Calculated properties

DSH gives AuCsPRb (space group Ama2) a theoretical energy band gap of 2.03 eV.
DD-RSH-CAM gives ordered Na0.5Li0.5SnBr3 (space group R3) a theoretical energy band gap of 4.48 eV.
Measurements on N2 (Pa-3) find an optical gap of 8.5 eV (film, 6 K, VUV absorption). DSH gives N (space group P-1) a theoretical energy band gap of 14.80 eV.
hybrid DFT (HSE06) predicts that O5SW2 (space group P4mm) has a theoretical energy band gap of 1.64 eV.
DFT (r2SCAN) gives YAgSn (space group F-43m) a theoretical energy band gap of 0.00 eV.
hybrid DFT (HSE06) gives K2MgS4Sn (space group I-42m) a theoretical energy band gap of 3.60 eV.
DD-RSH-CAM gives PtSiTi (space group F-43m) ((001)-plane biaxial strain: +1%) a theoretical energy band gap of 1.41 eV.
rSCAN predicts that ordered Cs0.25Rb0.25Li0.5I (space group Imm2) ((100)-plane biaxial strain: +2%) has a theoretical energy band gap of 4.26 eV.
HSE06+D3(BJ) gives GeInSSb (space group P3m1) (remark: doubtful: the cell may not be fully relaxed) a theoretical energy band gap of 0.64 eV.
rVV10 predicts that GaMo2 (space group I4/mmm) has a theoretical energy band gap of 0.00 eV.
DFT (r2SCAN) gives BiCdCs (space group P4/nmm) (+1.8% shear, axes [100] and [001]) a theoretical energy band gap of 0.00 eV.
When AlO4P (phase not stated) is measured, the optical gap is 8.1 eV. DD-r2SCANH predicts that CrVO4-type AlO4P has a theoretical energy band gap of 9.51 eV.
DD-RSH-CAM gives Cd4S3Se (space group Pmm2) a theoretical energy band gap of 2.30 eV.
hybrid DFT (HSE06) gives CuSn2 (space group I4/mcm) a theoretical energy band gap of 0.00 eV.
HISS predicts that N2Zr3 (space group R-3m) (under 4.5 GPa) has a theoretical energy band gap of 0.00 eV.
hybrid DFT (HSE06) predicts that AgCaSe4SrY (space group P2/m) ((001)-plane biaxial strain: +0.8%) has a theoretical energy band gap of 1.85 eV.